Computed values

| compound | space group | system | theory | remark | net magnetization [μ_B/atom] | expt. |
|---|---|---|---|---|---|---|
| B2 NiAl | Pm-3m | on the lattice of IrAl | PBEsol | - | 0.00 | - |
| γ′-Fe3NiN | - | - | PBEsol | - | 1.51 | saturation moment per atom = 1.43 μB (powder) |
| Cd3MnO4 | Pm-3m | -3% uniaxial strain along [001] | PBE | - | 0.00 | - |
| CdMnTe2 | P3m1 | - | r²SCAN+rVV10 | not the ground state | 1.25 | - |